Calculated properties

[HSE06] In₃TiC₃ (P6₃/mmc, hexagonal) (remark: doubtful: a missing or small moment may come from starting with too little spin, or none): computed band gap = 0.00 eV
[r²SCAN] TlNa₂SbO₄ (I-42m, tetragonal): computed band gap = 2.74 eV
[evGW@r2SCAN] RbBrCl₂ (R-3m, rhombohedral), +2% biaxial strain in (0001), no Poisson relaxation: computed band gap = 6.23 eV
[HSE06] ZrSc₈N₆ (R-3, rhombohedral), pressurized to 3 GPa: computed band gap = 0.00 eV
[HSE06] Ni₅Co₆Ir (Cmmm, orthorhombic), +4.5% axial strain in the [001] direction: computed band gap = 0.00 eV
[HSE06] CdSiP2 (I-42d), -0.75% biaxial strain in the (001) plane: computed band gap = 2.09 eV [observed: unstrained CdSiP2 (chalcopyrite, I-42d): band gap 2.34 eV (single crystal, 300 K, optical absorption edge)]
[AM05] In (I4/mmm), +3% uniaxial strain along [001], other dimensions held: computed band gap = 0.00 eV [observed: unstrained In (I4/mmm): band gap 0 eV (a metal, no gap)]
[GAM] Ca2GaTe4 (P21/m), on the lattice of Ba2GaTe4: computed band gap = 0.00 eV
[GW (G₀W₀@r2SCAN)] SrLaZnNbO6 (P1), on the lattice of BaLaZnNbO6: computed band gap = 5.32 eV
[PBEsol] VCuTe2 (P21/m), spins up-up-down-down: computed band gap = 0.00 eV
[HISS] CuPt₅Co₄ (P4/mmm, tetragonal), (001)-plane biaxial strain: +3%: computed band gap = 0.00 eV
[HISS] AuK₃Cs₂O₂Te (P-4m2, tetragonal), lattice parameters set to K₃Rb₂AuO₂Te values: computed band gap = 2.89 eV